Computed values

ordered Cd₀.₅Zn₀.₅Te (No. 160) by DFT (PBE) → calculated E_g (direct) 0.833 eV
Y₂Sc₂GaN₅ (No. 160), ε_biax = -3% in the (0001) plane by MS2 → calculated E_g (direct) 1.164 eV
LiBPbO₄ (No. 82), using the LiBGeO₄ cell parameters by DFT (r2SCAN) → calculated E_g (direct) 2.497 eV
ordered Hf₀.₇₅Ti₀.₂₅O₂ (No. 38) by hybrid DFT (HSE06) → calculated E_g (direct) 4.485 eV
ordered Mg₀.₇₅Zn₀.₂₅O (No. 123), -3.6% axial strain in the [001] direction by DFT (PBE) → calculated E_g (direct) 3.495 eV
ZnGeN₂ (No. 14) by DFT (PBEsol) → calculated E_g (direct) 1.575 eV [lab value: ZnGeN2 (Pna21): band gap 3.4 eV (photoluminescence)]
LaSi2TaO8 (I-4m2), at 2.5 GPa by HSE03 → calculated E_g (direct) 4.599 eV
ordered Ga₀.₅Al₀.₅Sb (No. 156) by HSE06@PBE → calculated E_g (direct) 0.835 eV
WMoSe4 (P-6m2), +1.5% biaxial strain in the (0001) plane by PBE+D3(BJ) → calculated E_g (direct) 1.176 eV [lab value: unstrained WMoSe4 (alloy, P63/mmc): smallest direct gap 1.6 eV (80 K, reflectance)]
2H-AgGaO₂ (No. 194), -3.6% biaxial strain in (0001), no Poisson relaxation by GW (G0W0@PBE) → calculated E_g (direct) 2.950 eV [lab value: unstrained AgGaO2 (β, Pna21): band gap 2.1 eV]
ordered Ge₀.₃Si₀.₇ (No. 8), +2.4% axial strain in the [100] direction by GFN1-xTB (tight binding) → calculated E_g (direct) 0.471 eV
ordered Hf₀.₅Zr₀.₅O₂ (No. 115), using the HfTiO₄ cell parameters by hybrid DFT (HSE06) → calculated E_g (direct) 6.267 eV
ordered Mg₀.₅Zn₀.₅O (No. 115), ε_biax = +1.2% in the (001) plane by DFT (PBE) → calculated E_g (direct) 1.909 eV [lab value: Mg0.5Zn0.5O (alloy, P63mc): band gap 4.5 eV (film)]
ZnGeO₃ ilmenite, under an applied pressure of 3 GPa by HSE06@PBE → calculated E_g (direct) 4.624 eV
WSeTe, sheet by DFT-LDA → calculated E_g (direct) 1.552 eV
YIn₂N₃ (No. 71), using the YSc₂N₃ cell parameters by DFT (PBEsol) → calculated E_g (direct) 0.988 eV